Simulation summary

monoclinic Co$_2$Ni$_2$GeSi$_3$ (space group Pm) / SevenNet-0 (machine-learned potential) / K$_0$: 173 GPa
monoclinic tellurium (space group C2/m) / LDA / K$_0$: 61 GPa; vs measured: Te (P3121): bulk modulus = 23 GPa (298 K)
cubic NaAu$_2$ (space group Fd-3m), at a pressure of 2.5 GPa / PBEsol / K$_0$: 100 GPa
cubic AuGa$_2$ (space group Fm-3m) / PBE / K$_0$: 62 GPa
rock-salt VN (space group Fm-3m) / PBE / K$_0$: 316 GPa; vs measured: VN (Fm-3m): bulk modulus = 267.7 GPa (film, from elastic constants measured by line-focus acoustic microscopy)
tetragonal ScAlSb$_2$ (space group P4/mmm) / SevenNet-l3i5 (machine-learned potential) / K$_0$: 53 GPa
BaRh2 (space group Fd-3m) / MACE-MPA-0 (machine-learned potential) / K$_0$: 91 GPa
rhombohedral zinc(II) oxide (space group R-3m), constrained to the NiO lattice / CHGNet 0.3.0 (machine-learned potential) / K$_0$: 253 GPa; vs measured: unstrained ZnO (P63mc): bulk modulus = 141.4 GPa